{"compound": "CeRhSn", "space_group": "P-62m", "method": "DFT-r2SCAN", "log moment slope with log volume": 3.51, "hydrostatic bulk modulus [GPa]": 101}
{"compound": "CoGe2", "space_group": "I4/mcm", "method": "DFT-r2SCAN", "log moment slope with log volume": 14.1, "hydrostatic bulk modulus [GPa]": 141}
{"compound": "Mo3Mg4O12", "space_group": "Pnma", "method": "r2SCAN+U", "log moment slope with log volume": 0.11, "hydrostatic bulk modulus [GPa]": 98.1}
{"compound": "Zr3TaFe4", "space_group": "P4/mmm", "method": "DFT-r2SCAN", "log moment slope with log volume": 2.31, "hydrostatic bulk modulus [GPa]": 152}
{"compound": "AlCr2Se4", "space_group": "Fd-3m", "method": "DFT-r2SCAN", "log moment slope with log volume": 0.39, "hydrostatic bulk modulus [GPa]": 76.4}
{"compound": "Ga2IrTi5", "space_group": "I4/mmm", "method": "DFT-r2SCAN", "log moment slope with log volume": 6.30, "hydrostatic bulk modulus [GPa]": 149}
{"compound": "Ga6Co7Zr4", "space_group": "Im-3m", "method": "DFT-r2SCAN", "log moment slope with log volume": 2.13, "hydrostatic bulk modulus [GPa]": 137}
{"compound": "GaCa2Ba", "space_group": "Cmcm", "method": "DFT-r2SCAN", "log moment slope with log volume": -0.13, "hydrostatic bulk modulus [GPa]": 20.2}
{"compound": "Ga2Mn2Si", "space_group": "P-3m1", "method": "DFT-r2SCAN", "log moment slope with log volume": 1.04, "hydrostatic bulk modulus [GPa]": 115}
{"compound": "IrCo2W", "space_group": "Cmcm", "method": "DFT-r2SCAN", "log moment slope with log volume": 2.47, "hydrostatic bulk modulus [GPa]": 283}
{"compound": "Al2PdIr2CrTi2", "space_group": "P-4m2", "method": "DFT-r2SCAN", "log moment slope with log volume": 3.09, "hydrostatic bulk modulus [GPa]": 195}
{"compound": "Pt3FeV2", "space_group": "Cmmm", "method": "DFT-r2SCAN", "log moment slope with log volume": 1.11, "hydrostatic bulk modulus [GPa]": 212}
{"compound": "Co3NiPbO8", "space_group": "C2/m", "method": "r2SCAN+U", "log moment slope with log volume": 0.47, "hydrostatic bulk modulus [GPa]": 123}
{"compound": "Ba2FeSnO6", "space_group": "P4/mmm", "method": "r2SCAN+U", "log moment slope with log volume": 0.34, "hydrostatic bulk modulus [GPa]": 153}
{"compound": "Zn3Co2La4", "space_group": "P2/m", "method": "DFT-r2SCAN", "log moment slope with log volume": 1.17, "hydrostatic bulk modulus [GPa]": 48.2}
{"compound": "V4MoS8", "space_group": "P63/mmc", "method": "DFT-r2SCAN", "log moment slope with log volume": 8.09, "hydrostatic bulk modulus [GPa]": 77.1}
{"compound": "SmTl", "space_group": "P4/mmm", "method": "DFT-r2SCAN", "remark": "4f moments left out", "log moment slope with log volume": -0.56, "hydrostatic bulk modulus [GPa]": 57.9}
{"compound": "Fe2ScF9", "space_group": "P-3m1", "method": "r2SCAN+U", "log moment slope with log volume": 0.04, "hydrostatic bulk modulus [GPa]": 109}
{"compound": "α-MnAs", "space_group": "P63/mmc", "method": "DFT-r2SCAN", "log moment slope with log volume": 0.74, "hydrostatic bulk modulus [GPa]": 73.6, "experiment": "bulk modulus 28.8 GPa (single crystal, Reuss value from compliances measured by Dörfler and Bärner)"}
{"compound": "SnMn4Ti5", "space_group": "P4/mmm", "method": "DFT-r2SCAN", "log moment slope with log volume": 2.03, "hydrostatic bulk modulus [GPa]": 71.5}
{"compound": "SnMnSb", "space_group": "Fmmm", "method": "DFT-r2SCAN", "log moment slope with log volume": 0.68, "hydrostatic bulk modulus [GPa]": 58.8}
{"compound": "PdBa4", "space_group": "P2/m", "method": "r2SCAN+rVV10", "log moment slope with log volume": -0.52, "hydrostatic bulk modulus [GPa]": 10.2}
{"compound": "Ga6Fe6Zr", "space_group": "Immm", "method": "DFT-r2SCAN", "log moment slope with log volume": 0.95, "hydrostatic bulk modulus [GPa]": 133}
{"compound": "MgFeCo2C", "space_group": "C2/m", "method": "DFT-r2SCAN", "log moment slope with log volume": 1.33, "hydrostatic bulk modulus [GPa]": 140}
{"compound": "InMn8Zr3", "space_group": "P3m1", "method": "DFT-r2SCAN", "log moment slope with log volume": 1.19, "hydrostatic bulk modulus [GPa]": 77.0}
{"compound": "IrNi2AgO6", "space_group": "R3", "method": "r2SCAN+U", "log moment slope with log volume": 1.20, "hydrostatic bulk modulus [GPa]": 152}
{"compound": "CrCu13Ge3S16 colusite", "method": "DFT-r2SCAN", "log moment slope with log volume": 8.05, "hydrostatic bulk modulus [GPa]": 83.8}
{"compound": "Nb2FeSe6", "space_group": "C2/m", "method": "r2SCAN+rVV10", "log moment slope with log volume": 0.19, "hydrostatic bulk modulus [GPa]": 32.1}
{"compound": "Sr(BF4)3", "space_group": "P63/m", "method": "DFT-r2SCAN", "log moment slope with log volume": 0.04, "hydrostatic bulk modulus [GPa]": 10.2}
{"compound": "CoFeHf4", "space_group": "I422", "method": "DFT-r2SCAN", "log moment slope with log volume": 6.87, "hydrostatic bulk modulus [GPa]": 128}
{"compound": "Ti", "space_group": "P63/mmc", "method": "DFT-r2SCAN", "log moment slope with log volume": 26.6, "hydrostatic bulk modulus [GPa]": 107, "experiment": "Ti (α (hcp), P63/mmc): bulk modulus 105.1 GPa"}
{"compound": "Ir9FeHf2", "space_group": "P4/mmm", "method": "DFT-r2SCAN", "log moment slope with log volume": 0.75, "hydrostatic bulk modulus [GPa]": 302}